DFT results

| Crystal | Space group | Theory | Cell volume per atom [Å^3/atom] | experimental value |
|---|---|---|---|---|
| Ga2Mg | No. 62 | DFT (r2SCAN) | 18.2 | Ga2Mg (P63/mmc): volume = 19.01 Å³/atom (diffraction) |
| ordered GaSe0.75S0.25 | No. 156 | vdW-DF-cx | 23.8 | - |
| ZnCaCs2F6 | No. 225 | DFT (r2SCAN) | 16.6 | - |
| YH3 | No. 223 | DFT (r2SCAN) | 8.8 | YH3 (P-3c1): volume = 9.57 Å³/atom (diffraction) |
| Be(BF4)F | Cc | r²SCAN+rVV10 | 10.8 | - |
| La3Po4 | No. 220 | r²SCAN+rVV10 | 34.6 | - |
| InCdCa2 | No. 225 | DFT (PBEsol) | 27.1 | - |
| Nb2CaO6 | No. 12 | DFT (PBE) | 14.2 | Nb2CaO6 (Pbcn): volume = 12.41 Å³/atom (diffraction) |
| NbSrN2 | No. 166 | DFT (r2SCAN) | 13.3 | - |
| β-Mg2P2O7 | No. 12 | hybrid DFT (HSE06) | 10.7 | volume = 10.69 Å³/atom (diffraction) |
| WI4F2 | No. 12 | r²SCAN+rVV10 | 30.0 | - |
| NbRbO2Cl2 | No. 11 | r²SCAN+rVV10 | 21.1 | - |